DFT results

[PBEsol] Ga₂PN [P4/mmm], -1.2% (001) biaxial strain: theoretical band gap = 0.00 eV
[MACE-MPA-0+D3(BJ) (machine-learned potential)] chalcopyrite zinc silicon diphosphide [I4̄2d], +0.5% (001) biaxial strain: volume = 19.0 Å³/atom
[PBEsol] ZnGa₂STeSe₂ [P1]: longitudinal speed of sound in a polycrystal = 3.822 km/s, transverse speed of sound in a polycrystal = 2.214 km/s, elastic Debye temperature = 252.5 K
[SevenNet-l3i5 (machine-learned potential)] Mn-Fe compound MnFe₃ [Pm3̄n]: shear modulus (Hill average) = 101.4 GPa, Young's modulus (Hill average) = 261.2 GPa, elastic constant C11 = 415.9 GPa, elastic constant C12 = 99.93 GPa, elastic constant C44 = 74.81 GPa, highest zone-centre vibration of the computed cell = 277.8 cm⁻¹
[r²SCAN+D3(BJ)] Zr₂SnSe₅Te [Cm]: theoretical band gap = 0.21 eV
[PBEsol] barium palladium oxide BaPdO₃ [C2/m]: shear modulus (Hill average) = 30.80 GPa, Young's modulus (Hill average) = 82.20 GPa, energy relative to the P63mc structure = 0.75 meV/atom, Poisson's ratio (Hill average) = 0.335, longitudinal speed of sound in a polycrystal = 4.323 km/s
[PET-OMat-S (machine-learned potential)] Ta-Ni-Cd compound TaNi₆Cd [P4/mmm]: lowest optical phonon at the zone centre (negative if imaginary) = 102.4 cm⁻¹
[PBEsol] magnesium germanium nitride [R3m], +1% uniaxial deformation along [0001] (remark: without LO-TO splitting): highest zone-center phonon = 817 cm-1
[r²SCAN] molybdenum cobalt silicide MoCoSi [P6̄2m]: formation energy = -0.35 eV/atom
[r²SCAN] CuGa7 [Fm-3m], on the lattice of AgGa7 (remark: without LO-TO splitting): highest zone-center phonon = 153 cm-1
[r²SCAN+D3(BJ)-ATM] Sr-Pd-Cu-Zn compound SrPdCuZn [R3m]: volume = 21.1 Å³/atom
[r²SCAN] Rh-Zn-Ga compound RhZn₂Ga [P6₃/mmc]: density of states within about 0.2 eV of the Fermi level = 0.436 states/eV per atom
[TPSS] zinc blende manganese monotelluride, at the lattice parameters of MgTe: largest spin moment on one atom = 4.388 μB [measured: unstrained MnTe (hexagonal NiAs type, P63/mmc): ordered moment 4.8 μB (for Mn, neutron diffraction)]
[RPA@r²SCAN] molybdenum chromium boride MoCrB₂ [Amm2]: formation energy = -0.47 eV/atom
[r²SCAN] MgGa₂SiN₄ [I4̄2m], biaxially strained by +3% in the (001) plane, cell otherwise fixed: energy relative to the unstrained cell = 24.57 meV/atom, mean in-plane stress, positive in tension = 11.50 GPa
[LDA] AsSAt [P21/m] (remark: doubtful): hole mass (harmonic mean over directions) = 0.515 m_e